Q: What does DFT (PBEsol) give for the manganese sulfide MnS (Cmc21)?
A: The unit-cell edge length a is 3.813 Å, the b lattice parameter is 6.411 Å, the lattice parameter c is 6.319 Å, the density is 3.741 g cm⁻³ and the avg. NN distance rNN is 2.314 Å.
Measurements on MnS (Fm-3m) find a density of 4 g/cm³.

Task: estimate the hybrid DFT (HSE06) result for the lithium titanium chromium sulfide Li2TiCrS4 (P2/m) (remark: without LO-TO splitting).
Answer: highest phonon wavenumber at q = 0 (without LO–TO splitting) 367 1/cm

Q: What does DFT (PBEsol) give for MoGa2Al (I4/mmm)?
A: The formation energy per atom is -0.2 eV atom⁻¹.

Task: estimate the r2SCAN+D3(BJ)-ATM result for GaAsO3 (R3m).
Answer: static dielectric constant 9

Q: What does DFT (r2SCAN) give for In2GaBSb2P2 (Pmm2)?
A: The mean nearest-neighbour distance of P is 2.313 Å.

Task: estimate the optB88-vdW result for D03 Mg3La.
Answer: volume 26 Å³/atom
When Mg3La (Fm-3m) is measured, the volume is 26.16 Å³/atom (diffraction).

Task: estimate the hybrid DFT (HSE06) result for CsRbPdCl4 (Pmmm).
Answer: volume 36 Å³/atom

Q: What does DFT (r2SCAN) give for intermetallic LiTiPtTl (F-43m)?
A: The me* is 3.03 m₀.

Q: What does hybrid DFT (HSE06) give for Na2BrF (P4/mmm)?
A: The computed electronic band gap is 6.1 eV.

Task: estimate the HSEsol result for the yttrium nickel zinc silicide Y2NiZnSi2 (Pmm2).
Answer: computed electronic band gap 0.0 eV

Task: estimate the hybrid DFT (HSE06) result for chalcopyrite CdSiAs2 (I-42d) (+3% shear strain between [110] and [001]) (remark: without LO-TO splitting).
Answer: highest phonon wavenumber at q = 0 (without LO–TO splitting) 397 1/cm

Task: estimate the DFT (PBEsol) result for Cs2K2ZnBiP (R3m).
Answer: polycrystalline longitudinal elastic wave velocity vl 2.383 km s⁻¹, transverse wave speed cT in a polycrystalline solid 1.299 km s⁻¹ and θD^el 123.7 K

Q: What does EV93 give for NaPtPO4 (I4/mcm) (remark: doubtful)?
A: The me* is 2.20 m₀.

Task: estimate the DFT (LDA) result for the barium hafnium iron oxide Ba2HfFeO6 (Fm-3m).
Answer: electronic density of states near the Fermi level (within about 0.2 eV) 0.354 states/eV per atom, spin polarization ratio near the Fermi energy -1.43 % and maximum local spin moment 2.766 Bohr magnetons

Q: What does PET-OMat-S (machine-learned potential) give for the hafnium molybdenum nitride HfMoN2 (P312) (remark: without LO-TO splitting)?
A: The highest phonon wavenumber at q = 0 (without LO–TO splitting) is 573 1/cm.

Q: What does PET-OMAD-S (machine-learned potential) give for TiNbGa2 (P4/mmm)?
A: The elastic stiffness coefficient c44 is 104.0 GPa and the Poisson's ratio from the Hill-averaged bulk and shear moduli is 0.303.

Q: What does PET-MAD-S 1.6 (machine-learned potential) give for Al2S2Se (Immm)?
A: The G_VRH is 51.82 GPa, the Young's modulus (Voigt–Reuss–Hill average) is 126.0 GPa, the Poisson's ratio from the Hill-averaged bulk and shear moduli is 0.215, the polycrystalline longitudinal elastic wave velocity vl is 6.488 km s⁻¹, the transverse wave speed cT in a polycrystalline solid is 3.908 km s⁻¹ and the θD^el is 479.8 K.

Q: What does HISS+SOC give for Cd3Hg2Se3Te2 (Cm)?
A: The computed electronic band gap is 0.7 eV.

Q: What does DFT (LDA) give for L12 Fe3Ga (Pm-3m) (+1.5% shear strain between [001] and [110])?
A: The magnetic moment per atom is 1.7 Bohr magnetons per atom.

Task: estimate the hybrid DFT (HSE06) result for CaLa2AuAl3Ge2 (Amm2).
Answer: formation energy per atom -0.7 eV atom⁻¹

Task: estimate the DFT (r2SCAN) result for the lanthanum lutetium scandium oxide La6LuScO2 (Fm-3m).
Answer: unit-cell edge length a 10.29 Å, density 6.611 g cm⁻³, avg. NN distance rNN 2.786 Å, shortest Lu nearest-neighbour distance 3.639 Å and maximum first-shell bond length around lutetium 3.639 Å

Task: estimate the DFT (r2SCAN) result for the zirconium titanium silver nitride ZrTi2AgN (P4/mmm).
Answer: volume 15 Å³/atom

Q: What does HSE03 give for intermetallic Au4Ag2ZnCd (I4/mmm)?
A: The volume is 18 Å³/atom.

Task: estimate the r2SCAN+D3(BJ) result for the barium aluminum indium oxide BaAlInO4 (P63) (remark: doubtful: it includes the strain energy of another functional's geometry).
Answer: formation energy per atom -2.7 eV atom⁻¹

Task: estimate the DFT (r2SCAN) result for the tin cadmium selenide Sn5CdSe6 (C2/m) (remark: doubtful: the gap is so narrow that the bands may be inverted).
Answer: orientationally averaged effective hole mass (harmonic average) 0.157 m₀

Q: What does PET-OMAD-S (machine-learned potential) give for intermetallic Ti5Nb (P-62m) (remark: doubtful: the cell is unstable against strain in DFT)?
A: The bulk modulus K is 116 GPa.

Task: estimate the PET-OMat-S (machine-learned potential) result for the tungsten oxide WO3 (P21/c) (+2.4% shear strain between [001] and [010]) (remark: doubtful; without LO-TO splitting).
Answer: highest phonon wavenumber at q = 0 (without LO–TO splitting) 1010 1/cm

Task: estimate the sX-LDA result for Hf2N2S (Immm).
Answer: computed direct band gap 2.690 eV

Q: What does PBEsol+SOC give for intermetallic TaPt (Amm2) (on the lattice of MoPt)?
A: The electronic density of states near the Fermi level (within about 0.2 eV) is 0.878 states/eV per atom.

Q: What does RS-DDH give for ordered AlAs0.25Sb0.75 (P-4m2) (+2% uniaxial strain along [100])?
A: The computed electronic band gap is 1.3 eV.

Task: estimate the DFT (PBEsol) result for the strontium lead oxide Sr4PbO5 (I4).
Answer: volume 17 Å³/atom

Q: What does DFT (PBEsol) give for K2NaLiSe2 (P-4m2)?
A: The mean clamped-ion dielectric constant is 4.015, the zero-frequency electronic refractive index (directional average) is 2.004 and the birefringence Δn (ne − no) is -0.023.